- Cu3AuPd in No. 15: PET-MAD-S 1.6 (machine-learned potential) bulk modulus B 141 GPa
- LiNi3 in No. 25: PET-OMat-S (machine-learned potential) bulk modulus B 136 GPa
- LaScSe3 in No. 11: DFT (r2SCAN) bulk modulus B 49 GPa
- BaNi4O7 in P63/m: SevenNet-0 (machine-learned potential) bulk modulus B 74 GPa
- Cu2Mo in No. 139: HSEsol bulk modulus B 199 GPa
- Cr2GaNaO8 in No. 12: PET-MAD-S 1.6+D3(BJ) (machine-learned potential) bulk modulus B 52 GPa
- La2Zr2O7 (lanthanum zirconium oxide) in No. 12: CHGNet 0.3.0 (machine-learned potential) bulk modulus B 98 GPa; vs lab value: La2Zr2O7 (Fd-3m): bulk modulus = 168 GPa (powder, synchrotron XRD in a diamond anvil cell)
- FePS in No. 14: PET-OMat-S (machine-learned potential) bulk modulus B 158 GPa
- VTiSi in No. 129, at the lattice parameters of HfVSi: SevenNet-0 (machine-learned potential) bulk modulus B 100 GPa
- RuTiSr2O6 in No. 225: PET-OMat-S (machine-learned potential) bulk modulus B 174 GPa
- Ir4Ti3Mg in No. 166: SevenNet-0 (machine-learned potential) (remark: doubtful: the cell is unstable against strain in DFT) bulk modulus B 169 GPa
- FeAgBr2I2 in No. 5: MACE-MPA-0 (machine-learned potential) (remark: doubtful: it relaxed to a cell whose proportions differ from the given one's by over 8%) bulk modulus B 6 GPa
- InAl3La4 in No. 12: hybrid DFT (HSE06) bulk modulus B 55 GPa
- NiMnCeGe2 in No. 119: MACE-MPA-0 (machine-learned potential) bulk modulus B 85 GPa
- RuLuCa2O6 in No. 12: SevenNet-0 (machine-learned potential) bulk modulus B 145 GPa
- NiPd2Si4 in No. 12: MACE-MPA-0 (machine-learned potential) bulk modulus B 133 GPa